First-principles data

Within SCAN, a freestanding sheet of 3R-MoSe$_{2}$ (R3m, no. 160) (1L) is found to have a theoretical band-gap energy of 1.50 eV. Experiment gives MoSe2 (R3m) an optical gap of 1.54 eV (nanostructure, 1 layer, photoluminescence).
ordered Ga$_{0.4}$Al$_{0.6}$P$_{0.4}$As$_{0.6}$(100) surface (Imm2, no. 44) (4.0 Å slab) was studied in PBE, where its theoretical band-gap energy equals 1.93 eV.
A freestanding sheet of LiSbO$_{2}$ (P4mm, no. 99) (3-layer stack) was studied in PBE0@PBE, where its theoretical band-gap energy equals 3.07 eV.
Within GW (G₀W₀@PBEsol), sulvanite-type TaCu$_{3}$S$_{4}$ is found to have a theoretical band-gap energy of 2.75 eV. Experimentally, it has an optical gap of 2.7 eV (at an unstated temperature, by optical absorption).
Within PBE, the (110) surface of VRuSi (F-43m) (10.0 Å film) is found to have a theoretical band-gap energy of 0.00 eV.
A freestanding sheet of BiSbTe$_{3}$ (C2/m, no. 12) (1L) was studied in HSE06, where its theoretical band-gap energy equals 1.18 eV.
Within r2SCAN, Ni$_{2}$YB$_{2}$C(100) surface (I4/mmm, no. 139) (3.5 Å slab) is found to have a theoretical band-gap energy of 0.00 eV. Experimentally, bulk Ni2YB2C (I4/mmm) has a band gap of 0 eV (a metal, no gap).
A freestanding sheet of ordered Bi$_{2}$S$_{0.5}$Se$_{2.5}$ (Pm, no. 6) (2-layer stack) was studied in HSE06@PBE, where its theoretical band-gap energy equals 0.92 eV.
Within PBEsol, Sn$_{6}$V$_{4}$Nb$_{2}$Y (C222, no. 21) is found to have a theoretical band-gap energy of 0.00 eV.
ordered W$_{0.5}$Mo$_{0.5}$O$_{3}$ (Pm, no. 6) was studied in r2SCAN, where its theoretical band-gap energy equals 1.72 eV.
Within LDA, the (110) surface of B2 KCl (Pm-3m) (7.9 Å film) is found to have a theoretical band-gap energy of 4.06 eV. In the lab, bulk KCl (Fm-3m) shows a band gap of 8.7 eV.
ordered CdS$_{0.6}$Se$_{0.2}$Te$_{0.2}$(11-20) surface (R3m, no. 160) (8.5 Å slab) was studied in PBE, where its theoretical band-gap energy equals 1.65 eV.
Within r2SCAN, CuCo(11-20) surface (P-6m2, no. 187) (8.7 Å slab) is found to have a theoretical band-gap energy of 0.00 eV.
SnGe$_{2}$Te$_{3}$(010) surface (Cm, no. 8) (8.6 Å slab) was studied in r2SCAN, where its theoretical band-gap energy equals 0.79 eV.
LiSbTe2 (P-421m) was studied in r2SCAN, where its theoretical band-gap energy equals 0.00 eV.
ordered W$_{0.5}$Mo$_{0.5}$S$_{0.5}$Te$_{1.5}$ (C2/m, no. 12) was studied in rVV10, where its theoretical band-gap energy equals 0.46 eV.
Within HSEsol, PtPdSe$_{2}$S$_{2}$ (P-1, no. 2) (remark: doubtful: the step to a band edge, which was taken from another method's bands, may not hold here) is found to have a theoretical band-gap energy of 0.73 eV.
Within PBE, Ga$_{3}$PtY(100) surface (I-4m2, no. 119) (4.1 Å slab) is found to have a theoretical band-gap energy of 0.00 eV.
tetragonal WO$_{3}$(100) surface (P4/ncc, no. 130) (7.9 Å slab) was studied in LDA, where its theoretical band-gap energy equals 1.76 eV. Experiment gives bulk WO3 (phase not stated) a band gap of 2.8 eV (indirect, approximate).
Within PBE, Pd$_{4}$Se (P-42$_{1}$c, no. 114) is found to have a theoretical band-gap energy of 0.00 eV. In experiments on Pd4Se (P-421c), the band gap is 0 eV (a metal, no gap).
Ge$_{3}$Si$_{2}$C (Imm2, no. 44) was studied in r2SCAN+D3(BJ), where its theoretical band-gap energy equals 0.00 eV.
Within LDA, SnSi$_{2}$ (I-4m2, no. 119) is found to have a theoretical band-gap energy of 0.23 eV.
Within RPBE, a (100)-cut slab of InSb (thickness ≈ 12 Å, P substituted for the outermost Sb) is found to have a theoretical band-gap energy of 0.00 eV.
Within WC, CoPtO$_{2}$(11-20) surface (R-3m, no. 166) (7.1 Å slab) is found to have a theoretical band-gap energy of 0.00 eV. Experimentally, bulk CoPtO2 (delafossite 3R, R-3m) has a band gap of 0 eV (metallic, no gap).